DFT results

At the PBEsol level, HfZrCuZn (#99) shows a V/N of 17.1 Å^3/atom. In experiments on BaIrF6 (R-3), the volume is 14.38 Å³/atom (293 K, diffraction). At the LDA level, BaIrF6 (R-3m) shows a V/N of 13.6 Å^3/atom. At the r2SCAN+rVV10 level, Mg3PtAl3Ge2 (#189) shows a V/N of 17.4 Å^3/atom. According to PBEsol, HfFeNiSi2 (I-4m2) (-0.8% uniaxial strain along [001]) has a V/N of 13.1 Å^3/atom. According to r2SCAN+D3(BJ), Sc3Al2GaN6 (#156) has a V/N of 12.4 Å^3/atom. At the r2SCAN+SOC level, TaW2NbP4 (#187) shows a V/N of 15.1 Å^3/atom. According to HSE06, Ti3Ir2CoAl3 (P-62m) has a V/N of 14.5 Å^3/atom. According to PBEsol, Fr2CuAgO4 (Amm2) has a V/N of 23.7 Å^3/atom.